{"formula": "CuHfPd2", "sg": "P4/mmm, #123", "xc": "DFT (r2SCAN)", "mean atomic volume [Å³ per atom]": 15.6}
{"formula": "ZrNbMo2Cr4C4", "sg": "I4mm", "case": "at 2.5 GPa", "xc": "hybrid DFT (HSE06)", "mean atomic volume [Å³ per atom]": 11.2}
{"formula": "F6NiSb", "sg": "R-3, #148", "case": "pressurized to 4.5 GPa", "xc": "DFT (PBEsol)", "mean atomic volume [Å³ per atom]": 12.2}
{"formula": "C2N3Ta2Ti3", "sg": "P3m1, #156", "xc": "MACE-MPA-0 (machine-learned potential)", "mean atomic volume [Å³ per atom]": 10.7}
{"formula": "CdCl2-type CoCl2", "sg": "R-3m", "experiment": "volume 21.09 Å³/atom (diffraction)", "xc": "r2SCAN+rVV10", "mean atomic volume [Å³ per atom]": 20.4}
{"formula": "Al5CoNi4", "sg": "P3m1, #156", "case": "under biaxial strain of -3.6% in the (0001) plane", "xc": "EAM (force field)", "remark": "doubtful: it relaxed to a cell whose proportions differ from the given one's by over 8%", "mean atomic volume [Å³ per atom]": 13.0}
{"formula": "CuGaS2 (copper gallium sulfide)", "sg": "F-43m, #216", "experiment": "CuGaS2 (I-42d): volume 18.75 Å³/atom (diffraction)", "xc": "DFT (r2SCAN)", "mean atomic volume [Å³ per atom]": 18.8}
{"formula": "Ag5Pt3", "sg": "P4/mmm, #123", "xc": "DFT (r2SCAN)", "mean atomic volume [Å³ per atom]": 16.4}
{"formula": "Al8NbNi2", "sg": "Immm, #71", "case": "under biaxial strain of +1.5% in the (100) plane", "xc": "PET-OMAD-S (machine-learned potential)", "mean atomic volume [Å³ per atom]": 15.0}
{"formula": "B6Bi3PSb2", "sg": "P3m1, #156", "case": "[1-100] axis strained uniaxially by +2.4%", "xc": "SevenNet-0 (machine-learned potential)", "mean atomic volume [Å³ per atom]": 18.9}
{"formula": "AsFe2O", "sg": "Imma, #74", "xc": "CHGNet 0.3.0 (machine-learned potential)", "mean atomic volume [Å³ per atom]": 16.0}
{"formula": "Rb2MgZnF6", "sg": "Fm-3m", "xc": "DFT (r2SCAN)", "mean atomic volume [Å³ per atom]": 13.6}
{"formula": "InPb2", "sg": "I4/mmm, #139", "xc": "DFT (r2SCAN)", "mean atomic volume [Å³ per atom]": 29.7}
{"formula": "Pt6GeSi2", "sg": "Fmmm", "xc": "DFT (r2SCAN)", "mean atomic volume [Å³ per atom]": 15.9}
{"formula": "Mn8O", "sg": "Fm-3m", "xc": "vdW-DF-cx", "remark": "doubtful", "mean atomic volume [Å³ per atom]": 10.2}
{"formula": "Co2Cu3Pt2", "sg": "C2/m, #12", "xc": "DFT (r2SCAN)", "mean atomic volume [Å³ per atom]": 12.8}
{"formula": "MgScInSiO6", "sg": "R3", "xc": "BEEF-vdW", "mean atomic volume [Å³ per atom]": 10.6}
{"formula": "BaSiTe3", "sg": "C2/m, #12", "xc": "hybrid DFT (HSE06)", "mean atomic volume [Å³ per atom]": 36.6}
{"formula": "AlC2Hf5", "sg": "P-6m2, #187", "xc": "DFT (PBEsol)", "mean atomic volume [Å³ per atom]": 16.9}
{"formula": "C3H20N4Te10", "sg": "Fmm2, #42", "xc": "r2SCAN+D3(BJ)", "mean atomic volume [Å³ per atom]": 18.7}
{"formula": "anorpiment (arsenic trisulfide)", "sg": "P-1, #2", "case": "pressurized to 2 GPa", "experiment": "As2S3 (P-1) at ambient pressure: volume 24.42 Å³/atom (diffraction)", "xc": "PBEsol+D3(BJ)", "mean atomic volume [Å³ per atom]": 19.9}
{"formula": "Gd2InNi2", "sg": "P4/mbm, #127", "xc": "MACE-MPA-0 (machine-learned potential)", "mean atomic volume [Å³ per atom]": 20.6}
{"formula": "IrPdPt2Si4", "sg": "Pm, #6", "xc": "DFT (PBEsol)", "mean atomic volume [Å³ per atom]": 14.6}
{"formula": "AgAuCoCuSn4", "sg": "Cm, #8", "xc": "DFT (PBEsol)", "mean atomic volume [Å³ per atom]": 19.6}